Simulation summary

| Crystal | Space group | System | Method | Remark | Result | lab value |
|---|---|---|---|---|---|---|
| Pb3SnTe4 | Cmmm | - | PBE0 | - | theoretical minimum direct band gap 1.263 eV | - |
| ScIn2AlN4 | P4mm | +2.4% uniaxial strain along [110] | MS2 | - | directionally averaged hole effective mass (harmonic mean) 0.689 m_0 | - |
| GaAl5As6 | P3m1 | - | DFT (PBEsol) | - | theoretical band gap 1.13 eV | - |
| 24R-SiC | R3m | +3% isotropic strain within the (0001) plane | DFT (PBEsol) | - | cell parameter a 3.173 Å; unit-cell parameter c 60.09 Å; ρ_calc 3.049 g/cc; average nearest-neighbour interatomic distance 1.895 Å; shortest Si–X distance (X in the first shell) 1.894 Å; longest Si bond length in the first coordination shell 1.932 Å | unstrained SiC (27R, R3m): a = 3.08, c = 68 Å; unstrained SiC (6H, P63mc): density = 3.21 g/cm³ |
| α-Ga2O3 | R-3c | +1.5% uniaxial strain along [1-100], other dimensions held | DFT (LDA) | doubtful | directionally averaged hole effective mass (harmonic mean) 1.387 m_0 | - |
| CO2 | P6422 | - | PW91 | - | E − E(P41212) 249.8 meV per atom | - |
| V2O5 | - | 2D sheet, +3% uniaxial strain along the shortest lattice vector, other dimensions fixed | hybrid DFT (HSE06) | - | theoretical minimum direct band gap 3.939 eV | - |
| GaAlN2 | P3m1 | [0001] axis strained uniaxially by +0.75% | PET-OMat-S (machine-learned potential) | - | strain energy 0.627 meV per atom; uniaxial stress (+ tensile, − compressive) 2.476 GPa | - |
| ZnCd2SSe2 | Imm2 | - | DFT (PBE) | - | theoretical minimum direct band gap 0.692 eV | - |
| Zr3CN | R-3 | - | DFT (PBEsol) | without LO-TO splitting | highest Γ-point phonon frequency 574 cm⁻¹ | - |
| InGaZnO4 | R3m | [1-100] axis strained uniaxially by +1.5% | PET-OMat-S (machine-learned potential) | - | average volume per atom 12.2 Å³/atom | - |
| CsHgBr3 | P63/mmc | - | DFT (LDA) | doubtful: it includes the strain energy of another functional's geometry | ΔH_f -1.30 eV per atom | - |
| FePt2Ni | P4/mmm | under an applied pressure of 4.5 GPa | DFT (PBEsol) | - | magnetization M 1.20 μB per atom | - |
| TiVO4 | I-4m2 | -3% biaxial (110) strain at constant perpendicular cell length | DFT (LDA) | - | density of electronic states g(E) within roughly 0.2 eV on either side of the Fermi level 0.483 states/eV per atom; degree of spin polarisation around E_F 84.41 %; largest atomic spin magnetic moment 0.770 μB | - |
| ZrNiSi2 | Pmn21 | -1% isotropic strain within the (001) plane | DFT (PBEsol) | - | density of electronic states g(E) within roughly 0.2 eV on either side of the Fermi level 0.297 states/eV per atom; strain energy 2.818 meV per atom; direction-averaged in-plane stress σ_ip (positive for tension) -3.101 GPa | - |
| magnetite (Fe3O4) | Fd-3m | +2.4% biaxial strain in the (001) plane | DFT (PBE) | not the ground state | average volume per atom 11.2 Å³/atom | unstrained Fe3O4 (Fd-3m): volume = 10.50 Å³/atom (diffraction) |
| Sr3FeN3 | P63/m | cell parameters taken from Ba3FeN3 | DFT (LDA) | - | largest atomic spin magnetic moment 1.583 μB | - |
| InSc3N4 | Pm | cell parameters taken from InGa3N4 | SCAN | doubtful | directionally averaged hole effective mass (harmonic mean) 2.026 m_0 | - |
| ideal beta-cristobalite SiO2 | - | [111] axis strained uniaxially by -1.2% | PET-OMAD-S+D3(BJ) (machine-learned potential) | - | average volume per atom 16.9 Å³/atom | unstrained SiO2 (Fd-3m): volume = 15.04 Å³/atom (diffraction) |
| B2 RuAl | Pm-3m | - | DFT (r2SCAN) | - | C44 137.6 GPa; ν_H 0.275; polycrystalline longitudinal sound velocity 6.914 km/s; transverse sound velocity v_t of the polycrystalline aggregate 3.850 km/s; Debye temperature (elastic) 538.7 K | Poisson's ratio = 0.28 (polycrystal, experimental column of Table 8) |
| VBrCl | Cm | +1% uniaxial strain along [100] | MACE-MPA-0+D3(BJ) (machine-learned potential) | - | average volume per atom 23.2 Å³/atom | - |
| RuCoSi4 | R-3m | under an applied pressure of 4 GPa | DFT (PBEsol) | - | cell parameter a 3.750 Å; unit-cell parameter c 39.36 Å; ρ_calc 5.659 g/cc; average nearest-neighbour interatomic distance 2.314 Å; shortest Ru–X distance (X in the first shell) 2.403 Å; longest Ru bond length in the first coordination shell 2.496 Å | - |
| K5CuSe3 | P-62m | - | revPBE+D3(BJ) | - | average volume per atom 33.6 Å³/atom | - |
| Ti4N4SO | Cm | +4.5% shear strain between [100] and [010] | DFT (r2SCAN) | - | theoretical minimum direct band gap 2.282 eV | - |
| SiBr4 | P21/c | [001] axis strained uniaxially by -0.75% | rev-vdW-DF2 | - | theoretical minimum direct band gap 3.858 eV | - |
| body-centered cubic Li | - | - | r²SCAN+D3(BJ) | - | average volume per atom 20.3 Å³/atom | volume = 21.63 Å³/atom (293 K, diffraction) |
| CeCu2Ge2 | I4/mmm | - | DFT (PBE) | doubtful | density of electronic states g(E) within roughly 0.2 eV on either side of the Fermi level 1.258 states/eV per atom; degree of spin polarisation around E_F 72.51 % | - |
| Mg2TiSiO6 | R3 | +3% uniaxial strain along [0001], other dimensions held | DFT (PBE) | - | theoretical band gap 3.34 eV | - |
| NaSbO2 | P4mm | +1% isotropic strain within the (110) plane | GW (G0W0 from LDA) | - | theoretical band gap 2.08 eV | - |
| TiCrP | P-62m | at 20 GPa | DFT (LDA) | - | density of electronic states g(E) within roughly 0.2 eV on either side of the Fermi level 0.480 states/eV per atom | - |
| AlB2-type CrB2 | P6/mmm | under an applied pressure of 8 GPa | RPBE | - | density of electronic states g(E) within roughly 0.2 eV on either side of the Fermi level 0.657 states/eV per atom; average v_F 3.186 10⁵ m/s; degree of spin polarisation around E_F 46.76 %; largest atomic spin magnetic moment 1.496 μB | CrB2 (hexagonal C32 (AlB2-type), P6/mmm) at ambient pressure: ordered moment = 0.5 μB (single crystal, for Cr, neutron scattering) |
| Al3SbAs2 | P3m1 | - | PET-OMat-S+D3(BJ) (machine-learned potential) | - | bulk modulus B_0 65 GPa | - |